Simulation summary

With r²SCAN, we obtain for rhombohedral Ta2WAu2C2 in #160 an enthalpy of formation of -0.3 eV atom⁻¹.
Calculations on cubic Ti4Ta5W4Al3 in #225 with GGA-PBEsol yield an enthalpy of formation of -0.1 eV atom⁻¹.
With r²SCAN, we obtain for HfZr2WC4 in P63/mmc an enthalpy of formation of -0.8 eV atom⁻¹.
With r2SCAN+rVV10, we obtain for rhombohedral Ca6N2Te3 in #167 an enthalpy of formation of -1.6 eV atom⁻¹.
With r2SCAN+U, we obtain for cubic Ni31GeO32 in #221 an enthalpy of formation of -1.2 eV atom⁻¹.
With HSE06+D3, we obtain for trigonal (NH4)2W3(S2)6S in #157 an enthalpy of formation of -0.4 eV atom⁻¹.
Calculations on rhombohedral Cd2(OH)SCl in #166 with HSE06+D3 yield an enthalpy of formation of -1.0 eV atom⁻¹.
With r2SCAN+rVV10, we obtain for Be2SnGeP4 in I-4 an enthalpy of formation of -0.3 eV atom⁻¹.
With r2SCAN+rVV10, we obtain for Cs2ZnInBi2 in P3m1 an enthalpy of formation of -0.3 eV atom⁻¹.
Calculations on wurtzite BP in #186 with r2SCAN+rVV10 yield an enthalpy of formation of -0.5 eV atom⁻¹. When BP (cubic, F-43m) is measured, the formation enthalpy is -115.5 kJ/mol (298 K).
With vdW-DF3-opt2, we obtain for trigonal Ga2S3 in #150 an enthalpy of formation of -0.6 eV atom⁻¹. In the lab, Ga2S3 (Cc) shows a formation enthalpy of -516 kJ/mol, or -1.07 eV/atom (298 K, thermochemical tables).
Calculations on LuZnGaO4 in P2/m with r²SCAN yield an enthalpy of formation of -2.5 eV atom⁻¹.
With r²SCAN, we obtain for orthorhombic Mn3Pd in #47 an enthalpy of formation of -0.3 eV atom⁻¹.
With r²SCAN, we obtain for triclinic Ag3Al5S9 in #1 an enthalpy of formation of -1.0 eV atom⁻¹.
Calculations on trigonal Ca23GeSb8(BO3)8 in #143 with r2SCANh yield an enthalpy of formation of -2.6 eV atom⁻¹.
Calculations on trigonal Rb2Pb2Ti2O7 in #164 with r²SCAN yield an enthalpy of formation of -2.4 eV atom⁻¹.